- Ca2CdAs2 (Cmc21), (110) surface, 12.4 Å film: r2SCAN ionization potential 3.36 eV
- Mg3BN3 (magnesium boronitride) (P4/mmm, #123), (110) surface, 8.7 Å thick film: HSE06 surface energy 0.75 J/m²
- VMo2CrN4 (P3m1): PBEsol energy of formation -0.81 eV per atom
- Ni2GaS3 (Cc, #9): WC density of states within about 0.4 eV of the Fermi level 0.789 states/eV per atom
- Ge4Si (I41/amd), neutral Ge-on-Si antisite, 50-atom cell: HSE06 calculated widest gap near the Fermi level 0.932 eV, calculated gap between filled and empty levels 0.932 eV [lab value: undoped Ge0.8Si0.2 (diamond, random alloy, Fd-3m): band gap 0.85 eV (300 K)]
- Mg3MnO4 (I4/mmm): HSE06 (remark: not the ground state) energy of formation -2.54 eV per atom
- La3Ni2Ge2 (Immm, #71): r2SCAN+rVV10 density of states within about 0.2 eV of the Fermi level 0.764 states/eV per atom
- Cd3Hg2S4Se (I-4m2), (100) surface, 4.2 Å film: HSE06 calculated band gap 2.29 eV
- Ti7VCN7 (R3m, #160): PET-MAD-S 1.6 (machine-learned potential) bulk modulus 261 GPa
- InAlSe2(100) surface (P-1, #2), 14.8 Å thick film: r2SCAN ionization potential 5.00 eV
- NiCu4Al2 (Cm), (010) surface, 7.1 Å film: PBEsol density of states within about 0.2 eV of the Fermi level 0.376 states/eV per atom
- RbPt2Se3 (R-3m, #166), P_Se defect, 1 out of 12: r2SCAN lattice constant a 7.440 Å, lattice constant c 20.36 Å, mean distance from the doped site to its 3 nearest neighbours 2.301 Å, change in volume per atom -0.227 %
- Hf3GaC (Cmcm, #63): rMS-RPBEl (remark: doubtful: it includes the strain energy of another functional's geometry) energy of formation -0.73 eV per atom
- fluorite-type PtSn2, substitutional vanadium on the Sn site, 1 out of 16: PBEsol density of states within about 0.4 eV of the Fermi level 0.435 states/eV per atom, spin polarisation near the Fermi level 18.09 %, net spin moment of the cell 1.842 μB, largest spin moment on one atom 1.863 μB
- Co5NiAl6 (P2/m), (100) surface, 18.0 Å film: r2SCAN density of states within about 0.2 eV of the Fermi level 0.479 states/eV per atom
- TiWRu3Co3 (P4mm, #99), neutral V_Co defect (next to 4 Co, 4 Ru and 4 W), 32-atom supercell: r2SCAN+rVV10 density of states within about 0.4 eV of the Fermi level 1.050 states/eV per atom
- BaNiAuP(100) surface (P4/nmm, #129), 7.7 Å thick film: optB86b-vdW density of states within about 0.2 eV of the Fermi level 0.748 states/eV per atom
- Rh8Sn (I4/mmm, #139): HSE06 calculated band gap 0.00 eV
- HfOsAs (P-62m): optB88-vdW calculated band gap 0.00 eV [lab value: band gap 0 eV (C22 (Fe2P type), a metal, no gap)]
- TaNb2Mo5 (I4/mmm): r2SCAN+SOC density of states within about 0.4 eV of the Fermi level 0.548 states/eV per atom
- Na2CdPbO4 (P2/m, #10), Al_Pb defect, 1 out of 4: r2SCAN net spin moment of the cell 1 μB, largest spin moment on one atom 0.232 μB
- Ba3LaSn2O9 (P-3m1, #164), neutral V_O defect (6-fold site), 30-atom supercell: r2SCAN+rVV10 density of states within about 0.4 eV of the Fermi level 0.000 states/eV per atom
- BaCaZnSb2 (Cmc21, #36), Ge_Sb defect (8-fold site), 1 out of 12: r2SCAN lattice constant a 4.628 Å, lattice constant b 18.31 Å, lattice constant c 7.383 Å, mean distance from the doped site to its 8 nearest neighbours 3.058 Å, change in volume per atom -1.239 %
- MgAuZn2(100) surface (I-4m2, #119), 12.2 Å thick film: rev-vdW-DF2 work function 4.34 eV